DFT results

crystal & space group & case & lab value & theory & volume [Å³ per atom] \\
\hline
Cd3HgS4 & R3m, rhombohedral & - & - & r2SCAN & 25.6 \\
wurtzite MgS & P63mc & started as wurtzite & MgS (Fm-3m): volume = 17.61 Å³/atom (diffraction) & vdW-DF3-opt2 & 22.7 \\
Nb5WMn4 & P4/mmm, tetragonal & - & - & PET-OMat-S (machine-learned potential) & 15.1 \\
GeIBr2 & C2/m, monoclinic & at 3 GPa & - & PET-OMAD-S+D3(BJ) (machine-learned potential) & 28.7 \\
WGaCl6 & F-43m, cubic & - & - & r²SCAN+SOC & 28.3 \\
Y4N2STeSe & P-1, triclinic & P-1 ordering, 60% unlike pairs & - & PBEsol & 22.4 \\
HoFe3Cu2 & P6/mmm, hexagonal & - & - & r2SCAN & 14.7 \\
BaCaTe2 & P4/mmm, tetragonal & - & - & PET-OMAD-S (machine-learned potential) & 37.2 \\
Y2MnZrS6 & R3, rhombohedral & parallel (FM) spin order & - & GAM & 24.0 \\
NbTi2O6 & P-31m, trigonal & - & - & r2SCAN & 10.7 \\
MoCo3 & R-3m, rhombohedral & - & MoCo3 (P63/mmc): volume = 11.69 Å³/atom (diffraction) & SevenNet-l3i5 (machine-learned potential) & 11.6 \\
V8Au & I4/mmm, tetragonal & uniaxial strain ∥ [001]: -1% & - & PBEsol & 13.3 \\